AlScCa3SiS8 (space group P2_1/c, No. 14) was studied in DFT (r2SCAN), where its average volume per atom equals 23 A^3/atom.

Mg3Ca3Ag4Li2F18 (space group P4/mbm, No. 127) was studied in r2SCAN+rVV10, where its average volume per atom equals 12 A^3/atom.

PtZn2O4 (space group P2_1/m, No. 11) was studied in hybrid DFT (HSE06), where its average volume per atom equals 11 A^3/atom.

Within DFT (r2SCAN), half-Heusler SnCoTi is found to have an average volume per atom of 17 A^3/atom. In experiments on it, the volume is 18.08 Å³/atom (diffraction).